| crystal | space group | method | remark | bulk modulus [GPa] | expt. |
|---|---|---|---|---|---|
| TiLaAgO4 | I4mm | SevenNet-l3i5 (machine-learned potential) | - | 132 | - |
| Te | Pmma | SevenNet-0 (machine-learned potential) | doubtful: it relaxed to a cell whose proportions differ from the given one's by over 8% | 49 | Te (P3121): bulk modulus = 23.3 GPa (298 K) |
| Nb2W3 | C2/m | PET-MAD-S 1.6 (machine-learned potential) | - | 183 | - |
| ordered W0.5Mo0.5Se2 | P-6m2 | DFT (LDA) | - | 55 | - |
| WSSe | P-3m1 | GFN1-xTB (tight binding) | - | 59 | - |
| GaLiS2 | P2_1 | PET-OMAD-S+D3(BJ) (machine-learned potential) | - | 47 | - |
| ScSn3Ge4 | Pm-3m | DFT-PBE | - | 60 | - |
| cubic Mg2Si | - | DFT-PBEsol | - | 56 | bulk modulus = 55 GPa |
| AlCoNi | F-43m | MACE-MPA-0 (machine-learned potential) | - | 128 | - |
| Cd6S5Se | P-4m2 | PBE+D3(BJ) | - | 58 | - |
| ScSbO4 | I-4 | SevenNet-l3i5 (machine-learned potential) | - | 19 | - |
| NiW3 | Pm-3m | EAM (force field) | - | 155 | - |
| AlMoTaTi | F-43m | PET-OMat-S (machine-learned potential) | - | 165 | - |
| NiPt3Ti4Si8 | Pm | PET-OMat-S (machine-learned potential) | - | 134 | - |
| ordered Si0.5Sn0.5 | C2/m | GFN1-xTB (tight binding) | - | 66 | - |
| ZnLa | Pm-3m | DFT-PBEsol | - | 53 | - |